First-principles data

According to LDA, CdZn2O3 (R3) (at 5 GPa) has a calculated minimum direct band gap of 0.176 eV.
According to PBEsol+U, Mg4GeSiO8 (F-43m) (on the lattice of Mg4SnSiO8) has a calculated electronic band gap of 3.35 eV.
According to SCAN, Hg3MgSeTe3 (P4/mmm) (remark: doubtful: it includes the strain energy of another functional's geometry) has a formation enthalpy of -0.26 eV atom⁻¹.
At the MEAM (force field) level, Y (Fm-3m) (at 6 GPa) shows a cell volume per atom of 30.0 A^3/atom. In the lab, Y (P63/mmc) at ambient pressure shows a volume of 33.01 Å³/atom (diffraction).
According to PBE, potassium lanthanum ruthenium selenide (KLaRu2Se6) (P4/mmm) has an a-axis lattice constant of 4.881 angstrom, a cell length c of 10.17 angstrom, a mass per unit volume of 5.854 g/cm^3 and an avg. NN distance r_NN of 2.651 angstrom.
According to PBE, rock-salt RbCl (Fm-3m) (-3% biaxial strain in the (001) plane) has an E_strain of 8.612 meV per atom and a ⟨σ_∥⟩ (tension positive) of -1.341 GPa.
According to PBE, Co2Pd intermetallic (P-3m1) (-0.75% biaxial strain in the (0001) plane) has a net magnetization of 1.25 μ_B/atom.
At the PBEsol level, MgPb intermetallic (C2/m) shows a density of states within about 0.2 eV of the Fermi energy of 0.430 states/eV per atom and a mean Fermi speed of 9.343 10⁵ m/s.
According to PBE, lead tin titanium oxide (Pb2SnTiO6) (Pmm2) (+0.8% biaxial strain in the (001) plane) (remark: doubtful) has a hole effective mass (harmonic mean over directions) of 0.684 m0.
At the GLLB-SC level, InYGeSiO7 (P1) shows a calculated minimum direct band gap of 5.857 eV.
According to PBEsol, Y3In4AlN8 (C222) (+4.5% uniaxial strain along [100]) has a distance from aluminum to the furthest atom in its first coordination sphere of 2.329 angstrom and a strain averaged over the two transverse directions of -0.971 %.
According to PET-MAD-S 1.6 (machine-learned potential), niobium phosphide (NbP) (Fm-3m) has a C11 of 338.9 GPa, a C12 of 64.08 GPa and a C44 of -20.23 GPa.
At the PW91 level, ordered GaP0.5As0.5 (R3m) (remark: doubtful: it includes the strain energy of another functional's geometry) shows a formation enthalpy of -0.37 eV atom⁻¹.
According to rSCAN, indium aluminum oxide (InAlO3) (C2/m) has a formation enthalpy of -2.50 eV atom⁻¹.
At the PBE level, Ti2MnFe intermetallic (P4/mmm) (+2.25% biaxial strain in the (001) plane) shows a lowest zone-centre optic mode frequency (negative when imaginary) of 147.0 cm⁻¹.
At the PBE+D3(BJ) level, In3CuAs2Se2 (P-4m2) shows a cell volume per atom of 26.5 A^3/atom.